Computed values

LaPtAsO6 (No. 149) was studied in HSE06, where its theoretical bandgap equals 4.26 eV. NbCoSn half-Heusler was studied in LDA, where its cell volume per atom equals 16.6 Å3/atom. As measured, it has a volume of 17.57 Å³/atom (diffraction).